First-principles data

zinc-blende GaAs (F4̄3m, no. 216) by r2SCAN => mean atomic volume 22.7 A^3/atom; vs measured: volume 22.59 Å³/atom (diffraction)
ordered Na₀.₅Li₀.₅S (P6₃/mmc, no. 194), -3% biaxial strain in the (0001) plane by WC => directionally averaged hole effective mass (harmonic mean) 0.650 m_0, strain-induced change in total energy 8.595 meV per atom, average in-plane stress (tensile positive) -2.479 GPa
ScTeCl, 2D slab, +1% biaxial strain in its plane by HSEsol (remark: doubtful) => E_vac − E_CBM 3.30 eV
ordered NaZnAs₀.₂₅P₀.₇₅ (P4̄3m, no. 215) by PBEsol (remark: doubtful: the gap is so narrow that the bands may be inverted) => directionally averaged hole effective mass (harmonic mean) 0.061 m_0